Simulation summary

Ga₃AlN₄ [P3m1], 20 GPa; DFT-PBEsol; average volume per atom: 10.2 Å³/atom
ZrTi₃O₈ [C222], [001] axis strained uniaxially by -2.4%; PET-OMat-S (machine-learned potential); average volume per atom: 12.4 Å³/atom
B2 ZrRu; DFT-PBEsol; average volume per atom: 16.9 Å³/atom; vs experiment: volume = 17.21 Å³/atom (diffraction)
Ga8P3As5 [P2], -0.75% uniaxial strain along [100]; GFN1-xTB (tight binding); average volume per atom: 23.3 Å³/atom
CaCd₂P₂ [P3̄m1], [112̄0] axis strained uniaxially by -1.6%; DFT-PBEsol; average volume per atom: 21.5 Å³/atom; vs experiment: unstrained CaCd2P2 (P-3m1): volume = 22.28 Å³/atom (diffraction)
SiGe [Iba2], +3.6% biaxial strain in the (001) plane; GFN1-xTB (tight binding); average volume per atom: 22.5 Å³/atom
TiO₂(B), 4 GPa; DFT-r2SCAN; average volume per atom: 11.7 Å³/atom; vs experiment: TiO2 (P42/mnm) at ambient pressure: volume = 10.41 Å³/atom (diffraction)
CsPbIBr₂ [P4/mmm]; SevenNet-l3i5 (machine-learned potential); average volume per atom: 46.1 Å³/atom
Se [C2/m]; DFT-r2SCAN; average volume per atom: 22.9 Å³/atom; vs experiment: Se (P21/c): volume = 29.25 Å³/atom (150 K, diffraction)
LaFeSi [P4/nmm], -3% uniaxial strain along [001]; DFT-r2SCAN; average volume per atom: 19.6 Å³/atom
Cd2Sn [P63/mmc], at 6 GPa; DFT-r2SCAN; average volume per atom: 22.3 Å³/atom
zinc blende InP [F4̄3m]; DFT-PBE; average volume per atom: 26.6 Å³/atom; vs experiment: volume = 25.41 Å³/atom (diffraction)
Hf₃TiW₈ [R3m], [0001] axis strained uniaxially by -0.8%; DFT-PBEsol; average volume per atom: 17.7 Å³/atom
HfCoNiSi₂ [I4̄m2]; DFT-PBEsol; average volume per atom: 13.1 Å³/atom
AlBSb₂ [C2/m]; rev-vdW-DF2; average volume per atom: 23.7 Å³/atom
Sc₂YAlO₆ [R3]; MACE-MPA-0 (machine-learned potential); average volume per atom: 11.8 Å³/atom
Pt2MnGa [Fm-3m]; PET-OMat-S (machine-learned potential); average volume per atom: 15.0 Å³/atom
In6AlP3Sb4 [R3m], at 1.5 GPa; DFT-PBE; average volume per atom: 30.2 Å³/atom
Li₂Cr₃TeO₈ [R3̄m], +0.75% equibiaxial strain in (101̄0); DFT-PBEsol; average volume per atom: 10.9 Å³/atom
Cu₃TaAs₂I₂ [Cmm2], 1.5 GPa; DFT-PBEsol; average volume per atom: 23.1 Å³/atom
Ba₂ZrTiO₆ [Pmm2]; rigid-ion Morse (force field) (remark: doubtful); average volume per atom: 13.9 Å³/atom
ZnSnO₃ [Pca2₁]; DFT-PBEsol; average volume per atom: 11.1 Å³/atom
CaNi2Ge2 [I4/mmm]; DFT-r2SCAN; average volume per atom: 16.4 Å³/atom
MgCuPBr [P4/mmm]; DFT-PBE; average volume per atom: 18.9 Å³/atom